tetragonal PrVO4 (I41/amd): theory against experiment

Highest zone-center phonon (calculated without LO-TO splitting). Experiment gives 869 cm⁻¹ (Raman). Calculations give 894 cm⁻¹ with r2SCAN.

Lattice constant a. In the lab it is 7.363 Å (powder), 7.364 Å (zircon, 300 K, neutron powder diffraction) and 7.367 Å (zircon). Calculations give 7.484 Å with PBE+U.

Lattice constant c. In the lab it is 6.468 Å (zircon) and 6.423 Å (tetragonal). Calculations give 6.537 Å with PBE+U.

Density. Measurements give 4820 kg/m³, or 4.82 g/cm³. Calculations give 4.82 g/cm³ with r2SCAN+rVV10, 4.77 g/cm³ with r2SCAN+U, 4.77 g/cm³ with r2SCAN and 4.79 g/cm³ with HSE06.